DFT results

Experimentally, NaSn2As2 (R-3m) has a volume of 25.55 Å³/atom (diffraction).
Q: What does CHGNet 0.3.0 (machine-learned potential) give for NaSn2As2 (R-3m, rhombohedral) (remark: doubtful: it relaxed to a cell whose proportions differ from the given one's by over 8%)?
A: The volume is 26 Å³ per atom.

Task: estimate the GGA-PBE result for LiAuO (I4/mmm, tetragonal).
Answer: lattice constant a 9.191 Å and c 3.937 Å

Q: What does PET-OMAD-S (machine-learned potential) give for NbSiC2 (R3m, rhombohedral) (remark: without LO-TO splitting)?
A: The top zone-centre optical mode is 720 cm-1.

Task: estimate the LAK result for HfSiC2 (P63mc, hexagonal).
Answer: computed width of the largest electronic gap close to E_F 1.581 eV and computed HOMO-LUMO gap 1.581 eV